Simulation summary

At the DFT (PBEsol) level, the (11-20) surface of Rh2Co3Ni (space group P3m1) (6.4-Å-thick slab) shows a net moment of 1.14 μB/atom.
At the DFT (r2SCAN) level, Sc5Ag4Cd (space group P4/mmm) shows a volume of 20.4 Å³/atom.
At the TM level, InAl5N5As (space group P3m1) shows a density of states within about 0.4 eV of the Fermi level of 0.116 states/eV per atom.
According to WC, the (11-20) surface of Ba2NiGe (space group R3m) (8.5-Å-thick slab) has a work function of 1.52 eV.
According to DFT (PBEsol), CoInSn (space group P4/mbm) has a volume of 17.9 Å³/atom.
At the AM05 level, the (110) surface of Zr2NbBi (space group P4/mmm) (10.4-Å-thick slab) shows a work function of 3.73 eV.
According to r2SCAN+rVV10+SOC, a two-dimensional (2D) nanosheet of HfSn3S5Se3 (space group Pm) (1 monolayer) has an energy of formation of -0.74 eV/atom.
According to SevenNet-0 (machine-learned potential), AlYO3 (space group C2/m) has an energy of formation of -3.23 eV/atom. As measured, AlYO3 (perovskite, Pnma) has a formation enthalpy of -1813.4 kJ/mol (298 K).
At the OFR2 level, Pd substituting for Pt in MgTiIrPt (space group I-4m2) (1 in 8) (remark: doubtful: the average over energy may be far from the value at the Fermi level itself, and can even change the other way) shows a density of states within about 0.4 eV of the Fermi level of 0.370 states/eV per atom.
At the r2SCAN+D3(BJ) level, Sb at the Te position (site 1 of 2) in Hf2Se3Te (space group P3m1) (site fraction 1/8) shows a density of states within about 0.4 eV of the Fermi level of 0.147 states/eV per atom.
According to DFT (r2SCAN), In substituting for Si (site 5 of 7) in 21R-SiC (space group R3m) (14.3% In) (remark: doubtful) has a net spin moment of the cell of 0.235 μB and a largest spin moment on one atom of 0.155 μB.
According to SOGGA, the (100) surface of IrGe (space group Pnma) (5.6-Å-thick slab) (remark: doubtful: it includes the strain energy of another functional's geometry) has a surface energy of 2.55 J/m2.
According to HISS, neutral interstitial O in In5Al3As4Sb4 (space group R3m) (48-atom supercell) has a calculated widest gap near the Fermi level of 0.462 eV and a calculated gap between filled and empty levels of 0.462 eV.
According to rev-vdW-DF2, neutral Ga on the Al site (10-fold site) in Ca2Ga2Al5 (space group P4/mmm) (vs. pure elements, 36 atoms/cell) (remark: doubtful: it includes the strain energy of another functional's geometry) has a defect formation energy of -0.07 eV.
At the DFT (r2SCAN) level, Te at the Cl position in Cs2NaVCl6 (space group Fm-3m) (doped with 16.7% tellurium) shows a lattice constant a of 10.60 Å, a mean distance from the doped site to its nearest neighbour of 2.484 Å and a change in volume per atom of 7.726 %.
At the GAM level, Cu at the Ni position (next to 1 Pd and 6 Te) in CoPdNi2Te6 (space group R3) (site fraction 1/6) shows a density of states within about 0.4 eV of the Fermi level of 0.685 states/eV per atom.
At the HISS level, the (100) surface of HfGeSi2O8 (space group Cmm2) (9.2-Å-thick slab) shows an electron affinity of 5.01 eV.
At the DFT (r2SCAN) level, Y2NiGe3 (space group P6/mmm) shows a density of states within about 0.4 eV of the Fermi level of 0.346 states/eV per atom.
At the DFT (PBEsol) level, the (11-20) surface of LaYNi4Sn2 (space group P-6m2) (4.3-Å-thick slab) shows a work function of 3.30 eV.
According to optPBE-vdW, the (10-10) surface of TiPd2In (space group P63/mmc) (11.4-Å-thick slab) has a work function of 4.69 eV.
According to DFT (r2SCAN), the (010) surface of HfPd6Zn5 (space group Cmmm) (12.0-Å-thick slab) has a mean distance to the nearest neighbour of 2.646 Å, a distance between the film's outermost nuclei of 10.39 Å and a shortest distance between two atoms of 2.616 Å.
According to HSE12s, CePd2Al7In (space group Cm) has a calculated band gap of 0.00 eV.
According to DFT (PBEsol), CrNi5Zn4 (space group P4/mmm) has a volume of 11.3 Å³/atom.
According to DFT (r2SCAN), Co8Mn3AlGa4 (space group Pm-3m) has an energy of formation of -0.27 eV/atom.
According to DFT (r2SCAN), the (100) surface of LaCo2Ga5 (space group Immm) (9.9-Å-thick slab) has a density of states within about 0.2 eV of the Fermi level of 0.612 states/eV per atom.
According to DFT (PBEsol), Ta3Nb5W6 (space group Amm2) (remark: doubtful: it relaxed to a cell whose proportions differ from the given one's by over 8%) has a volume of 16.6 Å³/atom.
At the DFT (r2SCAN) level, Mo substituting for Zr in monoclinic ZrO2 (space group P21/c) (1 in 8) shows a calculated widest gap near the Fermi level of 1.724 eV and a calculated gap between filled and empty levels of 1.698 eV. As measured, undoped ZrO2 (P21/c) has a band gap of 5.5 eV.
At the r2SCAN+rVV10 level, NaHg5S6 (space group P1) (near configuration) shows an interaction energy of the pair (negative for attraction) of -0.119 eV.
At the DFT (PBEsol) level, the (110) surface of ZnV2O6 (space group Amm2) (7.4 Å film) shows an ionization energy of 7.65 eV.
At the optB88-vdW level, the (100) surface of Lu2Ni2In (space group P4/mbm) (10.8-Å-thick slab) (remark: doubtful: it includes the strain energy of another functional's geometry) shows a surface energy of 1.53 J/m2.
According to DFT (r2SCAN), Mg14GaSn (space group P4/mmm) has a density of states within about 0.4 eV of the Fermi level of 0.380 states/eV per atom.
According to HISS+SOC, the (11-20) surface of BaLa3 (space group R-3m) (11.2-Å-thick slab) (remark: doubtful: it includes the strain energy of another functional's geometry) has a surface energy of 0.61 J/m2.